[PW91] rock-salt TiN (space group Fm-3m), (001) surface, 8.5 Å film: WF = 2.86 eV [lab value: TiN (Fm-3m): work function 4.5 eV (approximate value)]
[r2SCANh] In5GaSb5As (space group Cm) (remark: doubtful: it includes the strain energy of another functional's geometry): alloy formation enthalpy from the Cm parent compounds In5GaAs6 and In5GaSb6 = 22.51 meV/atom
[DFT-r2SCAN] SiGe (space group P-6m2), (11-20) surface, 9.8 Å film, hydrogen-capped: z_max − z_min of the non-H nuclei in the slab = 7.772 Å, minimum interatomic distance excluding H atoms = 2.354 Å
[MACE-MPA-0 (machine-learned potential)] C2 Hf1 Si1 (space group R3m), neutral C on the Si site, pure-element reservoirs, 28-atom supercell: formation energy E_f = 4.16 eV
[RPBE] Si2 Ti1 Zr1 (space group Pmn21), neutral N in an interstitial position, pure-element reservoirs, 32-atom supercell (remark: doubtful: it includes the strain energy of another functional's geometry): formation energy E_f = 0.54 eV
[PBEsol+D3] chalcopyrite silver gallium diselenide, (1 1 0) facet, 8.4 Å thick (remark: doubtful: it includes the strain energy of another functional's geometry): surface energy per unit area = 0.55 J m-2
[PW91] Ge1 Si3 Sn2 (space group I-4m2), (1 0 0) facet, slab thickness 4.1 Å, H-passivated (remark: doubtful: it includes the strain energy of another functional's geometry): surface energy γ relative to the bulk crystal and gas-phase H2 = 0.135 J m-2
[DFT-PBE] PdNiSi2 (space group P21/m), (010) surface, 8.5 Å film: WF = 4.64 eV
[DFT-r2SCAN] La1 Ru2 Si2 (space group I4/mmm), neutral Ru-site vacancy, pure-element reservoirs, 25-atom supercell (remark: doubtful: it includes the strain energy of another functional's geometry): formation energy E_f = 2.67 eV
[PET-OMat-S (machine-learned potential)] InGa2AlO6 (space group R3), neutral In-on-Al antisite, 40-atom cell, from the pure elements: formation energy E_f = 4.13 eV
[r2SCAN+D4] CsNC (space group Amm2), (010) surface, 14.4 Å film: CBM depth below vacuum = 1.21 eV
[PBE+D3(BJ)] Hf2 S5 Se3 Sn2 (space group P1): a-axis length = 3.692 Å, unit-cell edge length b = 6.384 Å, lattice constant c = 12.49 Å
[DFT-r2SCAN] C2 Ge3 Si5 (space group Cm), substitutional Sb impurity at the Ge site (site 2 of 3), 1 out of 9: ΔE_sub = 1.37 eV
[PBE+D3(BJ)] hafnium(IV) chloride (HfCl4) (space group P2/c): a-axis length = 6.340 Å, unit-cell edge length b = 7.430 Å, lattice constant c = 6.197 Å, mass per unit volume = 3.843 g/cc, mean NN distance = 2.383 Å, lattice angle β of the conventional cell = 108.5 ° [lab value: a = 6.327, b = 7.377, c = 6.2 Å (diffraction, on the paper's own axes), density 3.9 g/cm³]
[rev-vdW-DF2] Hf1 O16 Si4 Sn2 W1 (space group P-4m2), neutral Hf on the Si site (site 2 of 3), 24-site supercell: electronic DOS in a window of about ±0.4 eV centered on the Fermi energy = 0.187 states/eV per atom
[PBE+D3(BJ)] TaWMo2S8 (space group P-6m2), neutral S-on-Mo antisite, 36-atom cell: avg. 1NN radial relaxation around the defect (+ outward, − inward) = 0.085 Å, displacement d_max of the most displaced host atom = 0.160 Å